With DFT (PBE), we obtain for Pt₃Th₂Cl₁₄ [C2/m] a volume of 42.2 Å³ per atom. With DFT (r2SCAN), we obtain for TaB2 [P63/mmc] a shear modulus of 243 GPa and a Young's modulus of 573 GPa. In experiments on TaB2 (P6/mmm), the shear modulus is 228 GPa (powder) and the Young's modulus is 550 GPa.